Computed values

Crystal & Symmetry & System & observed & Method & Remark & Result \\
\hline
rhombohedral YAgS$_{2}$ & R3m, No. 160 & - & - & HSE06+D3 & - & high-frequency dielectric constant 5.90; frequency of the lowest Γ-point optical mode 28 cm^-1; highest zone-centre vibrational frequency including the LO shift 376 cm^-1 \\
tetragonal CsNa$_{2}$BN$_{2}$ & I4/mmm, No. 139 & gap: own, wavelength: 450, height: 90 & - & MPB, on r2SCAN & - & minimum waveguide pitch (two guides, λ = 450 nm) 737 nm \\
monoclinic AcSeBr & P2$_{1}$/c, No. 14 & - & - & r2SCAN+rVV10 & - & r2SCAN phonon thermal conductivity in the a direction at 300 K from Boltzmann transport theory 0.71 W/mK; lattice thermal conductivity along the b axis at 300 K (BTE, r2SCAN) 0.88 W/mK; lattice thermal conductivity κ$_{L}$ in the c direction at 300 K from the phonon BTE with the r2SCAN functional 1.26 W/mK; phonon mean free path at which the normalized cumulative κ$_{L}$ reaches 0.5 (BTE with r2SCAN, T = 300 K) 5.3 nm; κ$_{L}$ (avg., isotopically pure, 300 K, r2SCAN-BTE) 0.97 W/mK; 4ph scattering rate Γ$_{4ph}$ normalised by the total rate for heat-carrying modes at 300 K (BTE with r2SCAN force constants) 18.0 % \\
Fe5Co4 & I4/mmm & - & - & r²SCAN & - & width of the photon-energy range with indefinite permittivity 0.00 eV; chroma C* 2; L* 77; CIE a* 1; b* (yellowness/blueness) 2; lowest plasma energy ħω_p over all polarisations 6.75 eV \\
orthorhombic FeAl$_{6}$ & Cmcm, No. 63 & (1 0 0) facet, no spin & - & r²SCAN & - & electron work function 3.97 eV \\
MgIn2S4 & Fd-3m & - & - & r²SCAN & - & modulus of rigidity (G) 28 GPa; Young's modulus (Y) 73 GPa \\
rhombohedral Ir$_{4}$Cu & R-3m, No. 166 & - & - & r²SCAN & - & electrical resistivity at 300 K 7.8 micro-ohm cm \\
tetragonal CuGa$_{3}$As$_{2}$Te$_{2}$ & P-4m2, No. 115 & - & - & phonons at Γ and the response to a field (r2SCAN) & - & static permittivity entered in the AMSET transport calculation 14.5; effective polar phonon energy 29 meV \\
orthorhombic Li$_{2}$Ti$_{3}$O$_{6}$ & Fddd, No. 70 & - & - & r²SCAN & the magnetic order is undecided & total magnetic moment per atom 0.16 μB/atom \\
monoclinic ZnTiNb$_{2}$O$_{8}$ & P2, No. 3 & (1 1 -1) facet & - & r²SCAN & - & surface formation energy 0.97 J/m² \\
triclinic Cu$_{6}$Mn$_{9}$O$_{20}$ & P-1, No. 2 & - & - & r2SCAN+U & - & ΔE$_{f}$ -1.57 eV/atom \\
DyFe2Si2 & I4/mmm & (116) surface & - & r²SCAN & - & electron work function 4.03 eV \\
SrFeO4 & I41/a & temperature: 300 & - & Boltzmann equation in the hybrid HSE06 & - & HSE06-BTE average phonon linewidth normalized by frequency at 300 K 3.84 %; off-diagonal share of the lattice thermal conductivity at 300 K in an HSE06 BTE calculation 20.25 % \\
cubic Nb$_{3}$Pd & Pm-3n, No. 223 & - & - & r²SCAN & - & middle principal plasma frequency normalised by the highest 1; solar absorptance α$_{s}$ (flat surface) 31 %; T$_{vis}$ (daylight, 200 nm thick film) 0.00 %; −ε$_{1}$/ε$_{2}$ at 555 nm 0.29; R at 555 nm 67 %; reflectivity difference ΔR between polarisations at λ = 555 nm 0 points \\
monoclinic CuInW$_{2}$O$_{8}$ & C2/c, No. 15 & - & - & r²SCAN & - & r2SCAN phonon thermal conductivity in the a direction at 300 K from Boltzmann transport theory 2.84 W/mK; lattice thermal conductivity along the b axis at 300 K (BTE, r2SCAN) 2.32 W/mK; lattice thermal conductivity κ$_{L}$ in the c direction at 300 K from the phonon BTE with the r2SCAN functional 4.94 W/mK; phonon mean free path at which the normalized cumulative κ$_{L}$ reaches 0.5 (BTE with r2SCAN, T = 300 K) 20.4 nm; κ$_{L}$ (avg., isotopically pure, 300 K, r2SCAN-BTE) 3.37 W/mK; 4ph scattering rate Γ$_{4ph}$ normalised by the total rate for heat-carrying modes at 300 K (BTE with r2SCAN force constants) 11.9 % \\
cubic Ba$_{4}$GeP$_{4}$ & P-43n, No. 218 & - & - & r2SCAN+rVV10 & - & modulus of rigidity (G) 23 GPa; Young's modulus (Y) 59 GPa \\
trigonal BaNi$_{2}$F$_{6}$ & P-31m, No. 162 & temperature: 300, grain: 50 & - & Boltzmann equation in PET-OMat, on a structure that the potential relaxed and DFT didn't & without scattering by spins & κ$_{ph}$,b (300 K, MLIP + BTE) 2.90 W/mK; phonon thermal conductivity along the c axis at 300 K from the BTE with an ML potential 2.43 W/mK; κ$_{l}$,avg (grain size 50 nm, 300 K, MLIP-BTE) 2.01 W/mK \\
orthorhombic Rb$_{2}$PtS$_{2}$ & Immm, No. 71 & - & volume 26.33 Å³/atom (diffraction) & r2SCAN+rVV10 & - & average volume per atom 25.8 Å³/atom \\
monoclinic MoO(PO$_{4}$) & Cc, No. 9 & - & - & r2SCAN+U & - & MFP above which phonons contribute half of κ$_{L}$ at 300 K from the Boltzmann transport equation with r²SCAN+U 29.1 nm; four-phonon contribution to the total scattering rate of heat-carrying phonons at 300 K (BTE, r2SCAN+U) 18.5 %; enhancement of lattice thermal conductivity by isotopic purification at 300 K (r2SCAN+U) 0.76 % \\
tetragonal AgAlGeSe$_{4}$ & I-4, No. 82 & carriers: electrons & - & HSE06 & - & effective mass m* of electrons along the axis of smallest mass from the HSE06 hybrid functional 0.41 m_0; HSE06 conduction-band effective mass in the heavy-mass direction 0.51 m_0; assured m*$_{DOS}$,e (HSE06) 0.25 m_0; n-type Fermi surface complexity factor N$_{v}$*K* from HSE06 1.6; assured N$_{v}$*K* for electrons (HSE06) 1; minimum same-k energy spacing from the lowest conduction band to the next near the conduction band minimum in HSE06 1.09 eV \\
rhombohedral LiScS$_{2}$ & R-3m, No. 166 & - & - & HSE06 & - & ΔE$_{f}$ -1.97 eV/atom \\
orthorhombic Ca$_{2}$SnO$_{4}$ & Pbam, No. 55 & - & - & r2SCAN with the gap of HSE06, with independent particles & - & film extinction coefficient at 633 nm 0.00; 633 nm refractive index (RI) of the film 1.89 \\
tetragonal Ba$_{2}$YTaO$_{6}$ & - & - & - & r2SCAN0, of the electrons alone, at long wavelengths & - & birefringence magnitude 0.007; refractive index (RI) 1.969 \\
SrHg2In2 & I4/mmm & - & - & r²SCAN & - & plasma energy ħω_p (r2SCAN) 5.84 eV; 300 K resistivity of 8-nm-wide square nanowires calculated with the r²SCAN functional 33.4 micro-ohm cm; Ziman resistivity ρ$_{e}$-ph at T = 77 K (r²SCAN) 4.76 micro-ohm cm; Drude momentum relaxation time at T = 300 K calculated with r²SCAN 7.0 fs; temperature coefficient of resistivity (TCR) due to electron-phonon scattering at 300 K, calculated with r2SCAN 0.339 % per K; resistivity ratio of the least conductive to the most conductive direction at the r2SCAN level 1.46 \\